First-principles data

VMnB in Fmmm
functional: revTPSS
density of states N(E) averaged over approximately E_F ± 0.4 eV: 0.840 states/eV per atom
near-E_F spin polarization: 5.16 %
maximum local spin moment: 0.636 μB

SnGe in P63mc
functional: optB86b-vdW
theoretical energy gap between occupied and unoccupied states: 0.000 eV

In2SeS in Pmn21, #31
functional: GGA-PBEsol
mean atomic volume: 24.4 Å³/atom

Ta3NbC4 in I4/mmm, #139, neutral tantalum vacancy defect (site 2 of 2), relative to the pure elements, supercell of 32 atoms
functional: r²SCAN
remark: doubtful
energy of formation: 4.12 eV

LaYSc2O6 in Cm, #8, (010) slab, film thickness 3.4 Å
functional: GGA-PBEsol
theoretical bandgap energy: 3.08 eV

Sb3Ga3Se6TeS2, freestanding sheet
functional: GGA-PBEsol
harmonic average of the effective mass of holes over crystal directions: 0.344 m_0

elpasolite Rb2KGaF6 in Fm-3m, #225, cesium atom occupying a potassium lattice site, 1-in-4 replacement
functional: MACE-MPA-0 (machine-learned potential)
ΔE_sub: 1.00 eV

Mn2ZnAl in P4/mmm, #123, (110) slab, film thickness 5.8 Å
functional: GGA-PBEsol
remark: doubtful: it includes the strain energy of another functional's geometry
γ_surf: 2.24 J m-2

lithium thiophosphate in I-42m, #121
functional: PET-OMat-S (machine-learned potential)
mean atomic volume: 19.8 Å³/atom

Hf3S4 in C2/m, #12, (001) slab, film thickness 11.2 Å
functional: GGA-PBEsol
γ_surf: 0.54 J m-2

rocksalt cadmium oxide, (001) slab, film thickness 21.5 Å
functional: PBE+D3(BJ)
remark: doubtful: it includes the strain energy of another functional's geometry
γ_surf: 0.92 J m-2
measured: CdO (Fm-3m): mean surface energy 0.5 J/m² (rough surface enthalpy from heat of dissolution of powder, heat of solution calorimetry)

Ruddlesden-Popper Ba2SnO4 in I4/mmm, (001) surface, 19.9 Å film
functional: HSE06@PBE
theoretical bandgap energy: 3.99 eV

rhombohedral tungsten disulfide, freestanding sheet, 3-layer slab
functional: r2SCAN+D3(BJ)-ATM
theoretical bandgap energy: 1.34 eV
measured: WS2 (R3m): optical gap 2.0 eV (nanostructure, 1 layer, 295 K, photoluminescence)

GaBP2 in P-4m2, (100) surface, 5.3 Å film
functional: GGA-PBE
γ_surf: 0.98 J m-2

tin carbide in P63mc, #186, neutral tin vacancy defect (site 2 of 2), (0001)-oriented, in-plane biaxial strain of +0.8%, supercell size 32 atoms
functional: HSE
remark: doubtful: the moment doesn't fit the electron count, so bands are partly filled on this k-mesh
theoretical energy gap between occupied and unoccupied states: 0.000 eV
total spin magnetic moment of the cell: 1.498 μB
maximum local spin moment: 0.394 μB

indium bismuthide in P4/nmm, #129, with +0.5% equibiaxial strain applied parallel to (001)
functional: GGA-PBE
lattice parameter a: 4.995 angstrom
lattice constant c: 4.999 angstrom
measured: unstrained InBi (B10, P4/nmm): a = 5.015, c = 4.771 Å

FeAs4 in C2/c
functional: GGA-PBEsol
remark: without LO-TO splitting
maximum zone-center phonon frequency (no LO-TO splitting): 322 cm^-1

Ni2InBi in Pmn21, (100) surface, 4.0 Å film
functional: PET-OMat-S (machine-learned potential)
γ_surf: 0.61 J m-2

Ta2C in P-31m
functional: GGA-PBE
stiffness matrix element C33: 481.3 GPa
stiffness matrix element C44: 150.8 GPa

polar orthorhombic zirconia, fluorine atom occupying an oxygen lattice site (3-fold site), 1-in-16 replacement
functional: GGA-PBEsol
ΔE_sub: 1.19 eV

NiAl6 in R-3m, #166, (11-20) slab, film thickness 5.6 Å
functional: GGA-PBEsol
work function Φ: 4.25 eV

TiVCo2Si2 in Pmn21, #31
functional: r²SCAN
mean atomic volume: 12.3 Å³/atom

HfTiN2 in P4/mmm, neutral N vacancy (next to 4 Hf and 2 Ti), 32-atom cell, from the pure elements
functional: DFT-LDA
energy of formation: 4.09 eV

Mg3Zn2O5 in C2/m, #12, (100) slab, film thickness 13.0 Å
functional: DFT-LDA
electron affinity (EA): 3.96 eV